Computed values

1. SrTl (Pm-3m), +2.4% biaxial strain in the (001) plane: PW91 (remark: without LO-TO splitting) highest-frequency Γ mode without LO–TO splitting 82 cm-1
2. orthorhombic CoNi3Si8 (Pmmm), biaxially strained by +1.5% in the (001) plane: vdW-DF2 computed band gap Eg 0.00 eV
3. monoclinic Li5FeTi6O16 (Pm): PBE+U volume per atom 10.7 A^3/atom
4. trigonal Ga3AlIn2N6 (P31m), +3% uniaxial deformation along [1-100]: PBEsol directionally averaged hole effective mass (harmonic mean) 0.362 mₑ, strain energy 7.699 meV atom⁻¹, applied uniaxial stress (σ > 0 for tension) 6.535 GPa
5. tetragonal LaNbO4 (P-4m2): r2SCAN computed direct gap Eg,dir 2.389 eV [experiment: LaNbO4 (C2/c): optical gap 4.35 eV (from a fit that allows for excitons, at an unstated temperature, by diffuse reflectance, on a powder)]
6. cubic AuAgHg2 (Fm-3m): PBE mass per unit volume 14.38 g/cm³, average nearest-neighbor distance ⟨dNN⟩ 2.981 angstrom, a 6.884 angstrom, average of the 8 shortest interatomic distances from the Hg site 2.981 angstrom
7. cubic SrHfO3 (Pm-3m), -1.6% uniaxial strain along [110]: PBE strain energy 2.750 meV atom⁻¹, applied uniaxial stress (σ > 0 for tension) -3.734 GPa
8. orthorhombic CoSnH3 (Cmcm), under uniaxial strain of +3% in the [001] direction, other dimensions fixed: PBE N(E) within ~0.2 eV of EF 0.413 states/eV per atom
9. rhombohedral Cu2Br3 (R-3c): PBEsol N(E) within ~0.2 eV of EF 1.001 states/eV per atom, spin polarisation in the vicinity of the Fermi level -12.09 %, largest atomic spin magnetic moment 0.128 μB
10. orthorhombic Pb2ZrTiO6 (Pmm2): MACE-MPA-0 (machine-learned potential) (remark: doubtful: it relaxed to a cell whose proportions differ from the given one's by over 8%) volume per atom 14.7 A^3/atom
11. SnSi5 (C2/m): LDA d_min(Si–first shell) 2.294 angstrom, longest Si bond length in the first coordination shell 2.571 angstrom
12. SnSiO4 (Cmmm), +2.4% biaxial strain in the (001) plane: PBEsol longest O bond length in the first coordination shell 2.317 angstrom, out-of-plane strain normal to (001) -1.467 %